formula; symmetry; system; functional; remark; result; experiment
Hf2ZrTaS8; P3m1; at 8 GPa; rev-vdW-DF2; -; average DOS within approximately ±0.4 eV of the Fermi level 0.235 states/eV per atom; -
WS2; P-6m2; (0001) in-plane biaxial strain of +0.75%; HLE17; -; calculated min. direct gap 1.704 eV; WS2 (P63/mmc): smallest direct gap 1.97 eV (roughly, as the A exciton's energy, at an unstated temperature, by spectroscopic ellipsometry, on exfoliated multilayer flakes)
YbPdAs; P-62m; under 6 GPa pressure; r2SCAN meta-GGA; doubtful: two programs disagree under PBEsol; "cell length a 6.701 Å; cell length c 4.129 Å; mean nearest-neighbour distance 2.680 Å"; YbPdAs (hexagonal ZrNiAl-type, P-62m) at ambient pressure: a = 6.963, c = 3.917 Å (4 K, powder neutron diffraction)
CrCu5P; P4/mmm; -; MACE-MPA-0 (machine-learned potential); not the ground state; cell volume per atom 13.4 Å^3/atom; -
Mg5CuNi2O8; P4/mmm; -; AM05; -; magnetic moment per atom 0.10 μ_B/atom; -
Li2Si3O7; Pbcm; ε_[100] = +0.8%, uniaxial; DD-r2SCANH; -; calculated energy gap 9.82 eV; -
ordered Cd0.25Hg0.75Se; R3m; -; DFT-LDA; -; cell volume per atom 28.6 Å^3/atom; -
GdAuCu4; F-43m; -; DFT (PBEsol); -; "crystal density 11.58 g/cc; mean nearest-neighbour distance 2.619 Å; cell length a 7.040 Å; avg. NN distance at the Gd site (16 neighbors) 2.953 Å"; a = 7.143 Å (polycrystal, 295 K, powder X-ray diffraction)
Hf5Al; P-62m; -; OFR2; -; average DOS within approximately ±0.2 eV of the Fermi level 0.648 states/eV per atom; -
Ag2MnSiSe4; I-4; lattice parameters set to Na2MnSiSe4 values; HSE06 hybrid DFT; -; magnetic moment per atom 0.00 μ_B/atom; -
BaPd2Te4; P21/m; -; MACE-MPA-0 (machine-learned potential); -; bulk modulus 23 GPa; -
Nb2TaSiGe5; C2; (001) in-plane biaxial strain of +1.2%; DFT (PBEsol); -; "average DOS within approximately ±0.2 eV of the Fermi level 0.383 states/eV per atom; strain energy per atom 4.930 meV atom⁻¹; mean in-plane stress (negative in compression) 4.147 GPa"; -